Computed values

rhombohedral ordered In0.6Ga0.4Bi [R3m, rhombohedral] by HSE06 hybrid DFT -> cell volume per atom 35.9 Å³ per atom
hexagonal lanthanum oxide, (10-10) biaxial strain, ε = +1.6% by DFT (PBEsol) -> cell volume per atom 16.2 Å³ per atom [experimental value: unstrained La2O3 (Ia-3): volume = 18.62 Å³/atom (diffraction)]
MgNb2Ir3 [P4/mmm] by r2SCAN meta-GGA -> cell volume per atom 15.6 Å³ per atom
orthorhombic MgZn2O3 [Immm, orthorhombic] by HSE06 hybrid DFT -> cell volume per atom 9.6 Å³ per atom
cubic Rb2NaRhF6 [Fm-3m, cubic] by DFT-LDA -> cell volume per atom 14.2 Å³ per atom [experimental value: volume = 15.31 Å³/atom (diffraction)]
Cs2Na2CdP2 [R-3m] by PET-MAD-S 1.6 (machine-learned potential) -> cell volume per atom 36.2 Å³ per atom
orthorhombic Sr3SeTe2 [Immm, orthorhombic] by r2SCAN meta-GGA -> cell volume per atom 35.4 Å³ per atom
LaLuCu2O2Se2 [P4mm], +1% biaxial strain in the (100) plane by DFT (PBEsol) -> cell volume per atom 16.6 Å³ per atom
tetragonal CuAgHgI4 [I-4, tetragonal] by SevenNet-l3i5 (machine-learned potential) -> cell volume per atom 37.8 Å³ per atom
tetragonal CdAs2 (cadmium diarsenide) [I4122, tetragonal] by AM05 -> cell volume per atom 24.7 Å³ per atom
Mg3Zn3S2Te2Se2 [Cm] by r2SCAN meta-GGA -> cell volume per atom 25.3 Å³ per atom
trigonal Ca3LaAl8 [P3m1, trigonal] by DFT (PBEsol) -> cell volume per atom 21.2 Å³ per atom